formula; space group; case; method; remark; result; lab value
B2 CoFe; -; biaxially strained by +1.5% in the (110) plane; PBEsol; -; "N(E) within ~0.2 eV of E_F 0.817 states/eV per atom; Fermi-surface average of v_F 3.607 10⁵ m/s; spin polarization near E_F -62.30 %; maximum site-projected spin moment 2.735 μ_B; magnetocrystalline anisotropy energy (MAE, easy axis positive) -0.026 meV/atom; E_MCA/V (easy axis positive) -0.366 MJ/m³"; "unstrained Fe0.5Co0.5 (alloy): magnetic anisotropy constant -0.0068 MJ/m³ (293 K, K1); unstrained CoFe (Pm-3m): ordered moment 2.9 μB (for Fe)"
BaAg2TlSe4; #121; -; r2SCAN; -; N(E) within ~0.2 eV of E_F 0.257 states/eV per atom; -
hexagonal HfB2; -; uniaxial [0001] strain of +3%, laterally clamped; WC; -; N(E) within ~0.2 eV of E_F 0.102 states/eV per atom; -
Fe3Pt; #223; collinear up-up-down state; AM05; -; "N(E) within ~0.2 eV of E_F 1.184 states/eV per atom; spin polarization near E_F -0.11 %; maximum site-projected spin moment 2.661 μ_B; total energy with respect to the ferromagnetically initialised state 147.6 meV per Fe atom"; Fe3Pt (Pm-3m): ordered moment 2.7 μB (for Fe)
Nb5W4Cr; #123; -; optB88-vdW; -; N(E) within ~0.2 eV of E_F 0.714 states/eV per atom; -
MnFeCo3Ni3; P4mm; +2.4% biaxial strain in the (001) plane; LDA; -; "N(E) within ~0.2 eV of E_F 1.368 states/eV per atom; spin polarization near E_F 9.34 %; maximum site-projected spin moment 2.568 μ_B"; -
K4IrS4; #12; -; optB88-vdW; not the ground state; "N(E) within ~0.2 eV of E_F 0.456 states/eV per atom; spin polarization near E_F -84.21 %; maximum site-projected spin moment 1.331 μ_B"; -
SnTe2; #58; -; r2SCAN; -; N(E) within ~0.2 eV of E_F 0.314 states/eV per atom; -
MoW8; #139; -; OFR2; -; N(E) within ~0.2 eV of E_F 0.459 states/eV per atom; -
NbPt2Se4Te2; #8; -1% [010] uniaxial strain; rev-vdW-DF2; -; "N(E) within ~0.2 eV of E_F 0.471 states/eV per atom; strain energy per atom 0.597 meV/atom; uniaxial tensile stress (negative in compression) -0.862 GPa"; -
rock-salt YS; -; -; LDA; -; "N(E) within ~0.2 eV of E_F 0.428 states/eV per atom; Fermi-surface average of v_F 9.172 10⁵ m/s"; -
MnPt2Li; #225; -; PBEsol+SOC; not the ground state; "N(E) within ~0.2 eV of E_F 0.397 states/eV per atom; maximum site-projected spin moment 3.466 μ_B; magnitude of the largest atomic orbital magnetic moment 0.040 μ_B"; -
CePt2Al3; #191; at the lattice parameters of CeNi2Al3; r2SCAN; -; N(E) within ~0.2 eV of E_F 0.697 states/eV per atom; -
Ti2MoS6; -; 2D slab; r2SCAN; -; N(E) within ~0.2 eV of E_F 0.727 states/eV per atom; -
NbMo8; #139; -; PBEsol; -; N(E) within ~0.2 eV of E_F 0.540 states/eV per atom; -
beta-W; -; -; HSE06; doubtful; N(E) within ~0.2 eV of E_F 0.160 states/eV per atom; -
ZrNbSiGe; Pmmm; +1% biaxial strain in the (100) plane; revTPSS; -; "N(E) within ~0.2 eV of E_F 0.570 states/eV per atom; Fermi-surface average of v_F 5.301 10⁵ m/s"; -
Ni3AuCu2Sn2; Amm2; +2% uniaxial strain along [001]; PBEsol; -; "N(E) within ~0.2 eV of E_F 0.555 states/eV per atom; strain energy per atom 1.680 meV/atom; uniaxial tensile stress (negative in compression) 2.134 GPa"; -
BaAg2Sn3; #191; -; r2SCAN+SOC; -; N(E) within ~0.2 eV of E_F 0.400 states/eV per atom; -
BaRhCoSn2; #129; at the lattice parameters of BaRhIrSn2; HISS; doubtful; N(E) within ~0.2 eV of E_F 0.485 states/eV per atom; -
LaIrPb2; #63; -; HSE06; -; N(E) within ~0.2 eV of E_F 0.392 states/eV per atom; -
LiAu2Al; #225; -; PBEsol; -; "N(E) within ~0.2 eV of E_F 0.249 states/eV per atom; Fermi-surface average of v_F 12.82 10⁵ m/s; shear modulus (VRH average) 39.12 GPa; Young's modulus (Voigt–Reuss–Hill average) 105.1 GPa; single-crystal elastic constant C11 135.8 GPa; single-crystal elastic constant C12 99.63 GPa"; -
WCoRu3; #8; uniaxial [001] strain of +1%, laterally clamped; PBEsol; -; "N(E) within ~0.2 eV of E_F 0.997 states/eV per atom; strain energy per atom 1.895 meV/atom; uniaxial tensile stress (negative in compression) 4.858 GPa"; -
Ru2CoPt4Ag; #123; -; r2SCAN; -; "N(E) within ~0.2 eV of E_F 0.874 states/eV per atom; spin polarization near E_F -8.77 %; maximum site-projected spin moment 2.256 μ_B"; -
TiP-type HfAs; -; biaxially strained by +2% in the (0001) plane; mBEEF; -; N(E) within ~0.2 eV of E_F 0.316 states/eV per atom; -
TiTaCo6; #225; -; vdW-DF2; -; "N(E) within ~0.2 eV of E_F 1.185 states/eV per atom; shear modulus (VRH average) 106.8 GPa; Young's modulus (Voigt–Reuss–Hill average) 271.5 GPa; single-crystal elastic constant C11 294.8 GPa; single-crystal elastic constant C12 149.0 GPa; single-crystal elastic constant C44 137.9 GPa"; -
La2Sc2HfZrPt4; C222; +2.25% shear strain between [100] and [001]; MGGAC; -; N(E) within ~0.2 eV of E_F 0.821 states/eV per atom; -
AlB3NP3; #6; -; LDA; -; N(E) within ~0.2 eV of E_F 0.086 states/eV per atom; -
Au2AgSn; #123; -; HSE12s; -; "N(E) within ~0.2 eV of E_F 0.233 states/eV per atom; Fermi-surface average of v_F 11.72 10⁵ m/s"; -
GdCoGe3; I4mm; on the lattice of LaCoGe3; r2SCAN; -; "N(E) within ~0.2 eV of E_F 0.346 states/eV per atom; spin polarization near E_F -3.48 %; maximum site-projected spin moment 6.793 μ_B"; -
YCoIr4; Cmmm; at 10 GPa; SCAN; -; N(E) within ~0.2 eV of E_F 1.171 states/eV per atom; -
HfNb2Ga4; Immm; -; PBEsol; -; N(E) within ~0.2 eV of E_F 0.263 states/eV per atom; -